Q: What does r2SCAN give for hexagonal KO9P3Yb [P-6c2]?
A: The volume is 15 Å³ per atom.

Q: What does r2SCAN give for cubic BaH6KRh [F-43m]?
A: The volume is 14 Å³ per atom.

Q: What does r2SCAN+rVV10 give for orthorhombic AgBr5Na2Sr [Cmc21]?
A: The volume is 31 Å³ per atom.

Task: estimate the r2SCAN result for tetragonal Ge2InPa [P4/mmm].
Answer: volume 21 Å³ per atom

Q: What does r2SCAN+U give for NaZnVCl6 [P-31c]?
A: The volume is 23 Å³ per atom.

Task: estimate the r2SCAN+rVV10 result for trigonal Cl9Mg2PuRb3 [P-3m1].
Answer: volume 28 Å³ per atom

Q: What does r2SCAN give for orthorhombic B4HfTa3 [Pmm2]?
A: The volume is 12 Å³ per atom.

Task: estimate the r2SCAN result for Ba2GdTaO6 [C2/m].
Answer: volume 15 Å³ per atom

Q: What does r2SCAN+rVV10 give for hexagonal mercury sulfide [P63/m]?
A: The volume is 31 Å³ per atom.
When HgS (F-43m) is measured, the volume is 25.05 Å³/atom (diffraction).

Q: What does r2SCAN give for orthorhombic F8LiNaY2 [Cmcm]?
A: The volume is 13 Å³ per atom.
As measured, it has a volume of 12.46 Å³/atom (293 K, diffraction).

Q: What does r2SCAN give for La2Mn2Ge2N [C2/m]?
A: The volume is 20 Å³ per atom.

Q: What does r2SCAN+rVV10 give for tetragonal C2F2O5 [P41212]?
A: The volume is 12 Å³ per atom.

Task: estimate the r2SCAN result for tetragonal Co4GeNi15 [P4/mmm].
Answer: volume 11 Å³ per atom

Q: What does r2SCAN give for RbAlF4 [I4/mcm]?
A: The volume is 14 Å³ per atom.
Measurements on RbAlF4 (P4/mbm) find a volume of 13.84 Å³/atom (diffraction).

Task: estimate the r2SCAN result for rhombohedral Cl12FeSc7 [R-3].
Answer: volume 23 Å³ per atom

Task: estimate the r2SCAN result for tetragonal Mg4PbSi [P4/mmm].
Answer: volume 24 Å³ per atom

Q: What does r2SCAN give for Pu3Ir4P4 [Immm]?
A: The volume is 18 Å³ per atom.

Q: What does r2SCAN give for orthorhombic cobalt(III) sulfide [Pbcn]?
A: The volume is 14 Å³ per atom.

Q: What does r2SCAN give for hexagonal CuSe2Zr6 [P-62m]?
A: The volume is 20 Å³ per atom.

Task: estimate the r2SCAN+U result for triclinic Ag6MgMo10O33 [P1].
Answer: volume 14 Å³ per atom

Task: estimate the r2SCAN+rVV10 result for tetragonal Ag6NbTaTe8 [P-4m2].
Answer: volume 32 Å³ per atom

Q: What does r2SCAN give for orthorhombic AlAu4Cu [Cmmm]?
A: The volume is 17 Å³ per atom.

Task: estimate the r2SCAN+rVV10 result for orthorhombic C12H6F2N2O4Zn [Fdd2].
Answer: volume 11 Å³ per atom

Task: estimate the r2SCAN result for cubic Hf6NZn6 [Fd-3m].
Answer: volume 16 Å³ per atom